DFT results

| Compound | Space group | Case | experiment | Method | Result |
|---|---|---|---|---|---|
| orthorhombic HfVSi₄ | Amm2, #38 | pressurized to 10 GPa | - | SevenNet-0 (machine-learned potential) | volume per atom 14 Å3/atom |
| tetragonal Sr₅Si₃ | I4/mcm, #140 | - | formation enthalpy -350 kJ/mol (powder, 298 K, Knudsen effusion mass spectrometry and weight loss) | MACE-MPA-0 (machine-learned potential) | formation enthalpy -0.4 eV atom⁻¹ |